PuSb (Fm-3m), +2.25% biaxial strain in the (001) plane by r2SCAN meta-GGA → volume 33.0 Å³/atom; vs lab value: unstrained PuSb (Fm-3m): volume = 30.39 Å³/atom (diffraction)
PbIn2O4 (R-3m) by r2SCAN+rVV10 → volume 16.0 Å³/atom
PtCuAl6 (P-6m2) by PET-OMat-S (machine-learned potential) → elastic constant C11 106.4 GPa, elastic constant C12 148.9 GPa, elastic constant C13 62.24 GPa, elastic constant C33 163.7 GPa, elastic constant C44 12.19 GPa
Ga5Al3TeSe7 (P3m1), at 1.5 GPa by r2SCAN+D3(BJ) → mean electron mass 0.47 m_e
Fe6GaSn (P-6m2) by SevenNet-l3i5 (machine-learned potential) (remark: without LO-TO splitting) → top optical phonon 236 cm-1
HfTiSe4 (Cm) by r2SCAN+D3(BJ) → energy relative to the C2/m order 0.353 meV/atom
NpZn3 (Pm-3m) by DFT (PBEsol) (remark: not the ground state) → bulk modulus 75 GPa
Sc4SbTe4 (C2/m), ε_[001] = -1%, uniaxial by r2SCAN meta-GGA → volume 27.9 Å³/atom
HfTaV2C4 (C2/m), ε_[100] = +3%, uniaxial by DFT (PBEsol) → volume 10.3 Å³/atom
Rb2Sn2AsBi (P3m1) by DFT (PBEsol) → elastic constant C44 14.59 GPa, Poisson's ratio (Hill average) 0.266, longitudinal speed of sound in a polycrystal 2.792 km/s, transverse speed of sound in a polycrystal 1.577 km/s, elastic Debye temperature 157.7 K
SrNi2O6 (P-31m) by r2SCAN meta-GGA → elastic constant C44 44.07 GPa, largest spin moment on one atom 0.237 μB, Poisson's ratio (Hill average) 0.349, longitudinal speed of sound in a polycrystal 6.023 km/s, transverse speed of sound in a polycrystal 2.903 km/s, elastic Debye temperature 421.6 K
Co4N (Pm-3m), at 4 GPa by r2SCAN meta-GGA → density of states within about 0.2 eV of the Fermi level 0.993 states/eV per atom, spin polarisation near the Fermi level -80.04 %, largest spin moment on one atom 2.080 μB; vs lab value: Co4N (Pm-3m): ordered moment = 1.48 μB (film, for Co, 300 K, XMCD)